DFT results

1. Ca$_{4}$VMn$_{2}$O$_{10}$ (space group #139): DFT-r2SCAN largest atomic spin magnetic moment 3.130 μ_B
2. tetragonal lead(II) titanate (space group #99): SevenNet-l3i5 (machine-learned potential) (remark: doubtful: it relaxed to a cell whose proportions differ from the given one's by over 8%) E$_{f}$ -2.3 eV atom⁻¹ [observed: formation enthalpy = -286.5 kcal/mol (distorted CaTiO3 type, 298 K)]
3. SnSi$_{2}$O$_{6}$ (space group #5): CHGNet 0.3.0 (machine-learned potential) cell volume per atom 16 Å3/atom
4. rock-salt germanium(II) selenide: PET-OMAD-S (machine-learned potential) cell volume per atom 21 Å3/atom [observed: GeSe (Pnma): volume = 22.57 Å³/atom (diffraction)]
5. zinc-blende SiSn, uniaxial [111] strain of +1%: PBE0 (remark: doubtful: the step to a band edge, which was taken from another method's bands, may not hold here) calculated direct band gap 1.796 eV
6. Ti2C (space group Fd-3m): DFT-PBEsol bulk elastic modulus 150 GPa
7. InAl$_{3}$N$_{3}$As (space group #156), lattice parameters set to InGa$_{3}$N$_{3}$As values: DFT-PBEsol density of electronic states g(E) within roughly 0.2 eV on either side of the Fermi level 0.113 states/eV per atom
8. TiSiC$_{2}$ (space group #186), ε$_{biax}$ = +3% in the (0001) plane, all other strains zero: mBJ m$_{e}$* 0.47 m_e